Computed values

- Ti6Ga2As (space group P-62m, #189), (10-10) surface, 6.0 Å film: r2SCAN surface formation energy 2.3 J/m2
- Au8Ag3In2 (space group Cmmm, #65), neutral silver-on-indium antisite (Ag_In), 26-atom cell, from the pure elements: rev-vdW-DF2 (remark: doubtful: it includes the strain energy of another functional's geometry) formation enthalpy 0.7 eV
- Ca5Sb3 (space group P63/mcm, #193), lead replacing antimony (Pb_Sb), 1 in 12: MS-PBEl (remark: doubtful: it includes the strain energy of another functional's geometry) substitution energy 1.0 eV
- SrCuAs (space group P-6m2): r2SCAN-L (remark: doubtful: it includes the strain energy of another functional's geometry) heat of formation -0.9 eV per atom
- BaN6 (space group P21/m, #11), arsenic replacing nitrogen (As_N) (site 5 of 6), 1 in 48: AM05 (remark: doubtful: it includes the strain energy of another functional's geometry) substitution energy 3.6 eV
- Ba2ZnAl (space group R3m, #160), indium replacing aluminum (In_Al), 1 in 7: HSE06 mean density of states in a window of roughly ±0.4 eV centred on E_F 0.866 states/eV per atom
- AuCu3-type Pu3Ga, (111) surface, 5.1 Å film: EV93 (remark: not the ground state) E_vac − E_F 2.6 eV
- ordered SnSe1.5Te0.5 (space group Pm, #6), 2D sheet, 1 layer: r2SCAN+D3(BJ)-ATM+SOC (remark: doubtful) ionization potential 5.7 eV
- BeP2 (space group C2/c, #15), (001) surface, 11.2 Å film: HISS surface formation energy 1.6 J/m2
- ordered MgS0.5Te0.5 (space group I-42d, #122): SCAN+rVV10 volume 27 A^3/atom
- CaZnPH (space group P63mc, #186), (11-20) surface, 4.0 Å film: BLYP (remark: doubtful: it includes the strain energy of another functional's geometry) surface formation energy 0.6 J/m2
- ScAuIn (space group P-6m2, #187): MACE-MPA-0 (machine-learned potential) lowest zone-centre optic mode frequency (negative when imaginary) 39.47 cm-1
- Ti2NbCo, (110) film, about 8 Å thick (on the ordered crystal's own axes), with Ir for the outermost Co: LDA computed E_gap 0.0 eV
- MgZr3Rh4 (space group R-3m), (11-20) surface, 11.4 Å film: PBEsol mean density of states in a window of roughly ±0.2 eV centred on E_F 0.544 states/eV per atom
- NiAl5 (space group P4/mmm, #123), (110) surface, 3.9 Å film: r2SCAN+rVV10 surface formation energy 1.5 J/m2
- rock salt CuO: vdW-DF-C09 isotropic Poisson ratio (VRH) 0.380, longitudinal sound speed in the polycrystalline material 6.169 km/s, transverse acoustic velocity v_T in polycrystalline form 2.717 km/s, elastic-constant Debye temperature T_D 436.2 K; vs expt.: CuO (C2/c): Poisson's ratio = 0.31 (polycrystal, measured elastic data extrapolated to full density), Debye temperature = 390 K (calorimetric, low-temperature heat capacity)
- Sc2SiSe (space group Cmcm, #63), (110) surface, 7.6 Å film: r2SCAN E_vac − E_F 2.7 eV
- K3NiO2 (space group P42/mnm, #136), (100) surface, 6.0 Å film: r2SCAN surface formation energy 0.6 J/m2
- Zr5Ti4Ir4 (space group I4/m), (110) surface, 7.5 Å film: PBEsol surface formation energy 2.2 J/m2
- V3SnO8 (space group P2, #3), neutral vacancy on the vanadium sublattice (v_V) (site 2 of 3), 24-atom cell, from the pure elements: PBEsol formation enthalpy 5.0 eV
- HgZn2S3 (space group Pmm2, #25): r2SCAN cell parameter a 3.907 angstrom, length of lattice vector b 11.81 angstrom, lattice constant c 5.595 angstrom
- V3Mo (space group Immm, #71): SOGGA mean density of states in a window of roughly ±0.2 eV centred on E_F 1.289 states/eV per atom, average Fermi velocity 3.346 10⁵ m/s
- TaCrP (space group P31m, #157), neutral vacancy on the chromium sublattice (V_Cr), 27-atom cell, from the pure elements: PBEsol formation enthalpy 1.0 eV
- SrCaPI (space group R3m, #160), neutral vacancy on the strontium sublattice (V_Sr), 28-atom cell: AM05 net magnetic moment of the simulation cell (spin only) 2 Bohr magnetons, maximum local spin moment 0.425 Bohr magnetons